With revPBE, we obtain for the (10-10) face of HfTi2C3 [P-3m1, #164] (d_slab = 10.9 Å) a N(E) within ~0.2 eV of EF of 0.467 states/eV per atom.
Calculations on the (11-20) face of SnSi2Ge3 [P3m1, #156] (4.0 Å thick hydrogen-passivated film) with LDA yield an E_vac − E_CBM of 3.2 eV.
Calculations on the (001) face of Fe [Fm-3m, #225] (d_slab = 3.4 Å) with GGA-PBE (remark: doubtful) yield a N(E) within ~0.2 eV of EF of 2.466 states/eV per atom.
With r²SCAN, we obtain for an O-for-C substitution in rocksalt TiC [Fm-3m, #225] (site fraction 1/16) a N(E) within ~0.4 eV of EF of 0.173 states/eV per atom.
With vdW-DF-C09, we obtain for the (100) face of ordered Ta0.5Nb0.5 [P2_1/m, #11] (d_slab = 8.4 Å) (remark: doubtful: it includes the strain energy of another functional's geometry) a surface energy of 3.1 J/m².
With optB88-vdW, we obtain for weberite Na2NiGaF7 (remark: not the ground state) a computed band gap of 1.4 eV.
With LDA, we obtain for β-Si3N4 [P63/m] an a of 7.590 Å and a lattice constant c of 2.898 Å. As measured, Si3N4 (P63/m) has a = 7.608, c = 2.91 Å (β).
Calculations on Ti3Mo3Al11Ga [Cm, #8] (dopants on nearby sites) with r²SCAN yield a minimum Ga–Ga separation of 2.665 Å.
With PBE+D3(BJ), we obtain for a P-for-Se substitution (site 2 of 5) in ordered Hf0.75Zr0.25Se1.25Te0.75 [Pm, #6] (site fraction 1/10) a substitution energy E_sub of 1.5 eV.
Calculations on an isolated sheet of WMo2S6 [Cm, #8] (2 layers thick) with PBE+D3(BJ) yield a cleavage energy Ecl of 0.6 J/m².
Calculations on the (11-20) surface of PbSb2O6-type CaSb2O6 [P-31m] (5.3 Å film) with GGA-PBEsol yield a mean nearest-neighbor separation of 1.965 Å, a film thickness measured between the outermost atomic centers of 4.574 Å and a minimum distance between any two atoms of 1.862 Å.
With PET-MAD-S 1.6 (machine-learned potential), we obtain for LaB6 [Pm-3m, #221] a formation energy of -0.6 eV atom⁻¹. In the lab, LaB6 (Pm-3m) shows a formation enthalpy of -400.4 kJ/mol, or -0.5928 eV/atom (298 K, solution calorimetry in Pt).
Calculations on TaW2Mo2 [Fmm2, #42] with PET-OMAD-S (machine-learned potential) yield a K0 of 256 GPa.
With PET-OMat-S (machine-learned potential), we obtain for ordered GaP0.5Sb0.5 [P3m1, #156] an atomic volume of 25 A^3/atom.
With GGA-PBE, we obtain for the (110) face of LiMg2Ag [Fm-3m, #225] (d_slab = 11.8 Å) an electron work function of 3.9 eV.
Calculations on PbSi2 [P3m1, #156] with GGA-PBE yield an atomic volume of 27 A^3/atom.
With HSE, we obtain for Li2CuO2 [Immm, #71] (remark: doubtful) a computed largest gap near EF of 2.897 eV.
With GGA-PBE, we obtain for Fe4Ni [Fmmm, #69] a formation energy of 0.0 eV atom⁻¹.
Calculations on a C-for-N substitution (site 5 of 8) in ordered Si1.5Ge1.5N4 [Pm, #6] (6.25% C doping) with PBE+D3 yield a net spin magnetization integrated over the cell of 1 μ_B and a largest atomic spin magnetic moment of 0.849 μ_B.
With GGA-PBE, we obtain for the (110) face of Pb6S3SeTe2 [P2/m, #10] (d_slab = 7.6 Å) an ionization energy of 4.9 eV.
With MEAM (force field), we obtain for the (10-10) surface of Pt2Al3 [P-3m1] (11.0 Å film) a surface energy of 1.5 J/m².
With SevenNet-l3i5 (machine-learned potential), we obtain for the neutral Si self-interstitial in ordered ZrGe0.5Si0.5O4 [I-4, #82] (vs. pure elements, 24 atoms/cell) an E_f of 3.2 eV.
With MACE-MPA-0 (machine-learned potential), we obtain for the (10-10) surface of sudburyite (PdSb) [P63/mmc] (7.2 Å film) a surface energy of 0.6 J/m².
With WC, we obtain for ordered InTe0.25S0.75 [Pm, #6] a computed band gap of 1.1 eV.
With CHGNet 0.3.0 (machine-learned potential), we obtain for the (010) face of VSi [Amm2, #38] (d_slab = 7.5 Å) (remark: doubtful) a surface energy of 1.7 J/m².
With GGA-PBEsol, we obtain for the (11-20) face of PdNi [R-3m, #166] (d_slab = 6.7 Å) a N(E) within ~0.2 eV of EF of 1.712 states/eV per atom, a spin polarization P close to the Fermi level of -79.43 % and a largest atomic spin magnetic moment of 0.916 μ_B.
Calculations on LiAg3Pd2H4 [Amm2] with GGA-PBEsol yield a N(E) within ~0.2 eV of EF of 0.148 states/eV per atom.
With PBE+D3(BJ), we obtain for the (110) face of zincblende GaAs (d_slab = 22.4 Å) an E_vac − E_CBM of 4.2 eV. Experiment gives it an electron affinity of 4.05 eV (single crystal, (110) face, cleaved surface).
With vdW-DF-cx, we obtain for an isolated sheet of HfVTe4 [P2/m, #10] (1-layer) (remark: doubtful: it includes the strain energy of another functional's geometry) a formation energy of -0.4 eV atom⁻¹.
With rVV10, we obtain for a sheet of 2H-WTe2 [P63/mmc] (2 layers) a computed band gap of 1.0 eV. In the lab, WTe2 (1T' monolayer, Pmn21) shows a band gap of 0.06 eV (monolayer, film, doped, ARPES).
Calculations on a sheet of InGaS2 [R3m] (2 layers) with PBE+D3(BJ) yield a cleavage energy Ecl of 0.3 J/m².
With LAK, we obtain for Y substituting for K in KBi2 [Fd-3m] (1 in 8) (remark: doubtful: the k-mesh, or the interpolation on it, may be too coarse) a N(E) within ~0.4 eV of EF of 0.378 states/eV per atom.